Crystal, Symmetry, System, observed, Method, Remark, Result
Zn3GeO4, R3m, +1% biaxial strain in the (0001) plane, -, rev-vdW-DF2, -, unit cell dimension a 3.403 angstrom; length of lattice vector c 30.44 angstrom; crystallographic density D_x 5.431 g/cm^3; average nearest-neighbor distance 1.996 angstrom; shortest center-to-vertex distance in the O coordination polyhedron 1.973 angstrom; longest O bond length in the first coordination shell 2.051 angstrom
SnSi4Ge5, Cm, -0.75% uniaxial strain along [010], -, GGA-PBEsol, -, unit cell dimension a 13.23 angstrom; unit-cell edge length b 3.966 angstrom; length of lattice vector c 9.787 angstrom; crystallographic density D_x 4.407 g/cm^3; average nearest-neighbor distance 2.413 angstrom; shortest center-to-vertex distance in the Sn coordination polyhedron 2.575 angstrom
Ta2O5, Pmmn, -, "Ta2O5 (α, tetragonal): density 8.53 g/cm³ (X-ray)", GGA-PBE, -, unit cell dimension a 3.870 angstrom; unit-cell edge length b 13.13 angstrom; length of lattice vector c 3.905 angstrom; crystallographic density D_x 7.398 g/cm^3; average nearest-neighbor distance 1.923 angstrom; longest Ta bond length in the first coordination shell 2.223 angstrom
3R-WS2, R3m, -, "a = 3.149, c = 18.434 Å (3R), density 7.73 g/cm³ (3R)", rVV10, -, unit cell dimension a 3.216 angstrom; length of lattice vector c 18.66 angstrom; crystallographic density D_x 7.391 g/cm^3; average nearest-neighbor distance 2.440 angstrom
InAl3O6, Cm, -, -, r²SCAN, -, "unit cell dimension a 12.25 angstrom; unit-cell edge length b 3.038 angstrom; length of lattice vector c 5.813 angstrom; crystallographic density D_x 4.593 g/cm^3; average nearest-neighbor distance 1.816 angstrom; ∠(a, c) of the conventional cell 102.9 deg"
NbMo3S8, P-6m2, -, -, PBE+D3(BJ), -, unit cell dimension a 3.186 angstrom; length of lattice vector c 23.97 angstrom; crystallographic density D_x 5.023 g/cm^3; average nearest-neighbor distance 2.415 angstrom
M'-YTaO4, P2/c, +0.5% biaxial strain in the (100) plane, "YTaO4 (M' monoclinic, P2/c): density 7.55 g/cm³ (lightly doped phosphor); YTaO4 (P2/c): a = 5.109, c = 5.296 Å (powder, synchrotron X-ray diffraction, on the paper's own axes)", GGA-PBEsol, -, unit cell dimension a 5.088 angstrom; unit-cell edge length b 5.449 angstrom; length of lattice vector c 5.313 angstrom; crystallographic density D_x 7.580 g/cm^3; average nearest-neighbor distance 1.980 angstrom; shortest center-to-vertex distance in the Ta coordination polyhedron 1.876 angstrom
YWFe6Co5, Imm2, -, -, GGA-PBE, -, unit cell dimension a 4.658 angstrom; unit-cell edge length b 8.404 angstrom; length of lattice vector c 8.453 angstrom
HfZrO4, P21/m, -1% biaxial strain in the (010) plane, -, GGA-PBE, -, unit cell dimension a 5.201 angstrom; unit-cell edge length b 3.636 angstrom; length of lattice vector c 7.137 angstrom; crystallographic density D_x 8.212 g/cm^3; average nearest-neighbor distance 2.068 angstrom; shortest center-to-vertex distance in the Hf coordination polyhedron 2.057 angstrom
CsErSe4, P4/nbm, -, -, GGA-PBEsol, not the ground state, unit cell dimension a 6.134 angstrom; length of lattice vector c 8.989 angstrom; crystallographic density D_x 6.050 g/cm^3; average nearest-neighbor distance 2.699 angstrom; shortest center-to-vertex distance in the Er coordination polyhedron 2.939 angstrom; longest Er bond length in the first coordination shell 2.939 angstrom
Sc4InN5, R-3m, -, -, GGA-PBEsol, -, unit cell dimension a 3.194 angstrom; length of lattice vector c 38.80 angstrom; crystallographic density D_x 5.299 g/cm^3; average nearest-neighbor distance 2.241 angstrom; shortest center-to-vertex distance in the Sc coordination polyhedron 2.219 angstrom; longest Sc bond length in the first coordination shell 2.250 angstrom
Ta3NbN4O4, Cm, -2% biaxial strain in the (100) plane, -, r²SCAN, -, unit cell dimension a 13.26 angstrom; unit-cell edge length b 3.785 angstrom; length of lattice vector c 6.606 angstrom; crystallographic density D_x 7.885 g/cm^3; average nearest-neighbor distance 1.934 angstrom; shortest center-to-vertex distance in the Nb coordination polyhedron 1.902 angstrom